Calculated properties

Compound & Space group & System & Method & Remark & Result & observed \\
\hline
SrSn4 & Cmcm, orthorhombic & - & r2SCAN & - & average DOS within approximately ±0.2 eV of the Fermi level 0.469 states/eV per atom & - \\
RhPt2Zn & - & (100) surface slab, about 8 Å thick ({110} on the underlying tetragonal axes), with Pd for the outermost Pt & LDA & - & WF 5.15 eV & - \\
KCuS & Pnma, orthorhombic & - & PBEsol & - & m_e* 0.50 m_e & - \\
Rb2OsO2F4 & C2/m & - & HSE06 & - & cell parameter a 10.24 Å; length of lattice vector b 6.183 Å; c lattice constant 4.911 Å & - \\
CdHg2Zn2Se5 & Imm2, orthorhombic & (1 0 0)-oriented surface, 6.2 Å film & r2SCAN & - & electron affinity 4.26 eV & - \\
Ca3Cu2Zn2P4 & P-3m1, trigonal & neutral Zn-on-P antisite defect (ZnP) (4-fold site), 44-atom cell & r2SCAN & doubtful & net spin magnetization integrated over the cell 0.960 μ_B & - \\
Pd4NiCuSn2 & Pmmm, orthorhombic & - & rVV10 & doubtful: it includes the strain energy of another functional's geometry & E_form -0.29 eV atom⁻¹ & - \\
Hg3AsS4Br & P63mc & - & r2SCAN & - & calculated max. energy gap near E_F 1.808 eV; calculated HOMO-LUMO energy gap ΔE_HL 1.808 eV & optical gap 2.43 eV (taken as an indirect gap, at room temperature, from a Tauc plot of absorption, on a single crystal) \\
BaPtPd2Ga4 & R-3m, rhombohedral & In incorporated on the Ga sublattice (InGa) (13-fold site), 1 in 16 & r2SCAN+SOC & - & ΔE_sub 0.18 eV & - \\
Hf2ZrTiN4 & R-3m, rhombohedral & (11-20)-oriented surface, 6.3 Å film & rev-vdW-DF2 & - & WF 3.45 eV & - \\
SrCuGe & P63/mmc, hexagonal & (11-20)-oriented surface, 6.2 Å film & HISS & - & WF 3.15 eV & - \\
BaTlAs & P3m1, trigonal & - & r2SCAN+D4 & - & E_form -0.85 eV atom⁻¹ & - \\
Ta2MoZn & P4/mmm & In substituting for Zn, 1 in 8 & HSE06 & - & average DOS within approximately ±0.4 eV of the Fermi level 0.309 states/eV per atom & - \\
Pd2Au3Sn2 & C2/m, monoclinic & - & PET-OMat-S (machine-learned potential) & - & minimum optical phonon frequency ω_min at the Γ point (imaginary modes negative) 23.80 cm-1 & - \\
K2CdGeSe4 & I-4 & - & PBEsol & - & cell volume per atom 30.0 A^3/atom & - \\
Ag12In3Au & Fmm2 & - & PBEsol & - & cell volume per atom 17.4 A^3/atom & - \\
Y2GeO5 & C2/c & Cu substituting for Ge, 1 in 4 & PBEsol & - & ΔE_sub 6.26 eV & - \\
RuCoNi & C2/m, monoclinic & (1 0 0)-oriented surface, 15.7 Å film & HISS & doubtful & WF 3.83 eV & - \\
FePd6Al & P4/mmm, tetragonal & neutral Al-on-Fe antisite defect (AlFe), 32-atom cell & SCAN+rVV10 & - & average DOS within approximately ±0.4 eV of the Fermi level 0.687 states/eV per atom; spin polarization P close to the Fermi level -13.98 %; net spin magnetization integrated over the cell 14.74 μ_B; largest atomic spin magnetic moment 3.537 μ_B & - \\
RbNaHgF6 & P312, trigonal & (11-20)-oriented surface, 8.8 Å film & PET-MAD-S 1.6 (machine-learned potential) & - & surface energy 0.33 J m⁻² & - \\
half-Heusler LiMgN & - & (1 1 0)-oriented surface, 7.0 Å film & LDA & - & surface energy 1.58 J m⁻² & - \\
TiPtAuCu & I-4m2 & - & PET-MAD-S 1.6 (machine-learned potential) & without LO-TO splitting & highest optical phonon frequency at Γ 226 cm-1 & - \\
GeI2 & P-3m1 & sheet, 1 layer & LDA & - & calculated E_g 2.00 eV & - \\
LaSe2 & P21/c, monoclinic & (0 0 1)-oriented surface, 4.2 Å film & r2SCAN & - & calculated E_g 2.34 eV & LaSe2 (P21/c): band gap 1.06 eV (film, optical transmission) \\